DFT results

## TlFeCl4 (space group R3, #146)
r²SCAN+U+rVV10 results
volume: 25 Å³/atom

## KCu3V4O12 (space group Im-3, #204)
r2SCAN meta-GGA results
volume: 10 Å³/atom

## CaLuAgTe3 (space group Imm2, #44)
r2SCAN meta-GGA results
volume: 30 Å³/atom

## Ba2Mo2O7Br2 (space group C2/m, #12)
HSE06 hybrid DFT results
volume: 20 Å³/atom

## Sr3ScP3 (space group R3c, #161)
r²SCAN+rVV10 results
volume: 25 Å³/atom

## CsLiSi2 (space group Fd-3m, #227)
r2SCAN meta-GGA results
volume: 30 Å³/atom

## PH4Cl (space group P4/nmm, #129)
r²SCAN+D4 results
volume: 11 Å³/atom

## Hf2ZrNi9 (space group P4/mmm, #123)
r2SCAN meta-GGA results
volume: 13 Å³/atom

## CaV2Cl6 (space group P-31m, #162)
r²SCAN+U results
volume: 24 Å³/atom

## Ar2P2S5 (space group I-4)
r²SCAN+rVV10 results
volume: 29 Å³/atom

## orthorhombic CaVO3 (space group Pnma, #62)
r²SCAN+U results
volume: 11 Å³/atom

## LuSeF (space group Pnma, #62)
r²SCAN+rVV10 results
volume: 20 Å³/atom

## Tl4HfS4 (space group Cc, #9)
DFT (PBE) results
volume: 33 Å³/atom
observed: Tl4HfS4 (P-1): volume = 26.25 Å³/atom (296 K, diffraction)

## YMn3NiB (space group P6/mmm)
r2SCAN meta-GGA results
volume: 14 Å³/atom

## FeVMoO7 (space group R3, #146)
r2SCAN meta-GGA results
volume: 17 Å³/atom
observed: FeVMoO7 (P-1): volume = 14.30 Å³/atom (153 K, diffraction)

## U3Ir4Ge4 (space group P-4m2)
r2SCAN meta-GGA results
volume: 19 Å³/atom

## H3B7O9 (space group C2, #5)
DFT (PBE) results
volume: 27 Å³/atom

## Cs3Ni2O4 (space group Cmcm, #63)
r²SCAN+rVV10 results
volume: 19 Å³/atom

## PdPt2S6 (space group P-1, #2)
HSE06+D3 results
volume: 18 Å³/atom

## CsKH2 (space group P3m1, #156)
r²SCAN+rVV10 results
volume: 31 Å³/atom

## double perovskite calcium orthotellurate
DFT (PBE) results
volume: 13 Å³/atom

## Pa2Mo2O11 (space group R-3m, #166)
r²SCAN+D4 results
volume: 18 Å³/atom

## LiCaAu (space group F-43m)
r2SCAN meta-GGA results
volume: 26 Å³/atom

## LaCr3O6 (space group R-3, #148)
r²SCAN+U results
volume: 11 Å³/atom